Compound	Symmetry	experiment	Method	Atomic volume [Å³ per atom]
Y₅Si₂Sb₂	Cmce	-	DFT (r2SCAN)	26.1
MgCoIn	P42/mmc	-	DFT (r2SCAN)	18.9
Ti₂CBr₂	P3̄m1	-	r2SCAN+D4	17.3
ScTa₂S₆	C2/m	-	r2SCAN+rVV10	20.6
Cs₅SnP₃	P2₁/c	-	r2SCAN+rVV10	36.7
BiIr₃S₆	P3̄1c	-	DFT (r2SCAN)	21.4
tetragonal tungsten silicide	I4/mmm	volume 13.48 Å³/atom (diffraction)	DFT (r2SCAN)	13.4
La₃Bi	Pm3̄m	-	DFT (r2SCAN)	32.5
BaNiO₂	Cmcm	volume 15.58 Å³/atom (diffraction)	r2SCAN+U	15.7
Sc2Si4O11	C2221	-	DFT (r2SCAN)	11.4
Zr₂Co₂SnTe	R3m	-	r2SCAN+rVV10	18.5
AlCl₃ (aluminum trichloride)	Fddd	AlCl3 (C2/m): volume 22.09 Å³/atom (diffraction)	DFT (r2SCAN)	22.4
Cr₃CN₂	P6̄m2	-	DFT (r2SCAN)	8.0
Y₄ZrRuRhN	Cc	-	DFT (r2SCAN)	21.4
ScCo4In	F-43m	-	revTPSS	13.2
Y₃Bi₂Te	Immm	-	r2SCAN+rVV10	30.5
Sr₃Ga₄Al₃Ge₁₆	P4̄3n	-	DFT (r2SCAN)	23.6
La₂Rh₂O₇	Fd3̄m	-	DFT (r2SCAN)	13.0
InAl2BiSb2	P3m1	-	r2SCAN+rVV10	31.8
Li4LuSc3C2O4	R3m	-	DFT (r2SCAN)	10.6
Y₃Mg₂In₁₁Sn₂N₁₈	P3	-	DFT (r2SCAN)	15.2
RuOsBe₂Ge₂	P4mm	-	DFT (r2SCAN)	12.0
PtSeS	P3m1	-	r2SCAN+rVV10	19.8
CuCdO₂	P4/mmm	-	r2SCAN+U	11.5
CaHgSi	F-43m	-	r2SCAN+rVV10	23.9
Ba₂YVO₆	Fm3̄m	-	DFT (r2SCAN)	14.1
CuAuB₂Se₄	I4̄	-	DFT (r2SCAN)	18.0
Ba₃Ge₄Si₂	P31m	-	DFT (r2SCAN)	27.2
ordered Sc₀.₅In₀.₅N	P6̄m2	-	DFT (r2SCAN)	14.1
Ca₃WO₆ (tricalcium tungstate)	R3̄	Ca3WO6 (P21/c): volume 12.91 Å³/atom (diffraction)	r2SCAN+U	13.9
ordered BSe₀.₅S₀.₅	P3̄m1	-	r2SCAN+D4	15.2
hexagonal perovskite barium nickel trioxide	-	volume 13.20 Å³/atom (diffraction)	r2SCAN+U+rVV10	13.0